Computed values

Calculations on CrHf$_{2}$CN$_{2}$ (P3m1) with PET-OMat-S (machine-learned potential) yield a bulk modulus of 225 GPa.
Experiment gives Mg2Si (Fm-3m) a shear modulus of 47.6 GPa (single crystal, isotropic average of measured single-crystal elastic constants), a Young's modulus of 120 GPa (antifluorite), a C11 of 121 GPa, a C12 of 22 GPa, a C44 of 46.4 GPa and a Poisson's ratio of 0.18. With PBE, we obtain for Mg2Si (Fm-3m) a shear modulus (Hill average) of 45.92 GPa, a Young's modulus (Hill average) of 107.7 GPa, an elastic constant C11 of 117.0 GPa, an elastic constant C12 of 23.61 GPa, an elastic constant C44 of 45.40 GPa and a Poisson's ratio (Hill average) of 0.172.
Calculations on an I-for-S substitution in O3-type sodium chromium disulfide (1 of 14 replaced) with PBEsol yield a net spin moment of the cell of 22 μB and a largest spin moment on one atom of 2.809 μB.
With PBE, we obtain for neutral Nb on the Ta site in TaNbP$_{4}$ (Cm) (simulation box of 36 atoms) a calculated gap between filled and empty levels of 0.000 eV.
With PBEsol, we obtain for the (110) surface of MnFe (P4/mmm) (3.4 Å film) (remark: doubtful) a surface energy of 3.72 J/m2.
With LDA (VWN), we obtain for RhCo (R-3m) a magnetic moment of 1.06 μB/atom.
Calculations on a Te-for-Se substitution (site 4 of 7) in Al$_{8}$Se$_{7}$S (P3m1) (1 of 28 replaced) with PBE+D3(BJ) yield a substitution energy of 0.95 eV.
With r2SCAN, we obtain for the (110) RuFe$_{2}$Ni surface (P4/mmm) (slab thickness = 8.4 Å) (remark: doubtful: the cells may differ in a second way, such as a distortion that only some of them made, so their differences needn't come from the stated change) a work function of 4.74 eV.
With PBEsol, we obtain for a neutral Pd vacancy (site 1 of 2) in D022 NbPd3 (I4/mmm) (36-atom cell) a mean outward shift of the defect site's first shell of neighbours of -0.041 Å and a largest shift of a host atom of 0.045 Å.
Calculations on the (11-20) surface of Ga5PAs2Sb2 (R3m) (4.1 Å film) with LAK yield an ionization potential of 5.26 eV.
Calculations on a N-for-O substitution (site 1 of 5) in K$_{2}$TaNbO$_{6}$ (C2) (1 of 18 replaced) with PBE yield a net spin moment of the cell of 1 μB and a largest spin moment on one atom of 0.242 μB.
With PBEsol, we obtain for the (110) facet of HfTiO$_{4}$ (hafnium titanate) (Pmc2$_{1}$) (slab thickness = 10.7 Å) an electron affinity of 4.24 eV.
Calculations on the (010) PtPdCu$_{2}$ surface (C2/m) (slab thickness = 5.5 Å) with EAM (force field) yield a surface energy of 2.17 J/m2.
With LDA, we obtain for LiCu$_{2}$Sn (P6$_{3}$/mmc) a density of states within about 0.2 eV of the Fermi level of 0.220 states/eV per atom.
With PBEsol, we obtain for the (001) facet of high-temperature clinoenstatite (magnesium metasilicate) (slab thickness = 4.9 Å) a surface energy of 1.09 J/m2.
With SevenNet-l3i5 (machine-learned potential), we obtain for a W-for-Ta substitution in Ta$_{2}$NbGe$_{6}$ (C222) (1 of 8 replaced) a substitution energy of 1.15 eV.
Calculations on a neutral vacancy on the In sublattice in Ag$_{6}$InSn (P4/mmm) (simulation box of 32 atoms) with PBEsol yield a mean outward shift of the defect site's first shell of neighbours of -0.046 Å and a largest shift of a host atom of 0.124 Å.
With rev-vdW-DF2, we obtain for a sheet of AgCrP2Se6 (C2) (1 layer) a calculated band gap of 0.93 eV.
With HSE06, we obtain for neutral Sr on the Ba site in SrBaH$_{4}$ (P4/mmm) (simulation box of 24 atoms) a calculated widest gap near the Fermi level of 1.653 eV and a calculated gap between filled and empty levels of 1.653 eV.
With HSEsol, we obtain for a Se-for-Te substitution (site 3 of 5) in Bi$_{2}$Sb$_{4}$Te$_{9}$ (P-1) (1 of 18 replaced) a calculated widest gap near the Fermi level of 0.294 eV and a calculated gap between filled and empty levels of 0.294 eV.
Calculations on RuNbO$_{4}$ (Cmmm) with PBEsol yield a formation energy of -1.89 eV/atom.
With PBEsol, we obtain for a (100) surface slab of TaW (thickness ≈ 8 Å) a work function of 3.41 eV.
Calculations on a Zr-for-Nb substitution in NbCrP (Pnma) (with 25% zirconium) with PBE (remark: doubtful: the cell's symmetry or starting geometry may have kept it from a lower structure) yield a lattice constant a of 6.304 Å, a lattice constant b of 3.565 Å, a lattice constant c of 7.434 Å and a change in volume per atom of 2.148 %.
With MACE-MPA-0 (machine-learned potential), we obtain for Sr$_{4}$PtAu$_{3}$As$_{4}$ (P6$_{3}$/mmc) a bulk modulus of 60 GPa.
With PBEsol, we obtain for HfSnO$_{4}$ (C2/m) a mean distance from Sn to its 6 nearest neighbours of 2.069 Å.
Calculations on a Zn-for-Tl substitution in NaTlIn$_{2}$C$_{2}$ (P-6m2) (1 of 4 replaced) with PET-OMat-S (machine-learned potential) yield a substitution energy of 0.81 eV.
With PBEsol, we obtain for a Zr-for-W substitution (next to 4 Ge and 6 Si) in WSiGe (Pmmn) (with 12.5% zirconium) a density of states within about 0.4 eV of the Fermi level of 0.252 states/eV per atom.
With MACE-MPA-0+D3(BJ) (machine-learned potential), we obtain for Bi$_{3}$Te$_{2}$Se (P3m1) an elastic constant C44 of 26.45 GPa and a Poisson's ratio (Hill average) of 0.313.
With revTPSS, we obtain for an ultrathin sheet of Bi$_{2}$SbAsS$_{3}$Te$_{3}$ (remark: doubtful) an electron affinity of 5.19 eV.
With vdW-DF-C09, we obtain for a (10-10) surface slab of CdO (cadmium oxide) (thickness ~12 Å, Mg replacing the outermost Cd atoms) an ionization potential of 5.03 eV.
With PBEsol, we obtain for the (10-10) facet of V$_{2}$C (divanadium carbide) (P-3m1) (slab thickness = 5.0 Å) a density of states within about 0.2 eV of the Fermi level of 1.305 states/eV per atom.
Calculations on CrMnAlSb (P2$_{1}$) with PBE yield a formation energy of 0.10 eV/atom.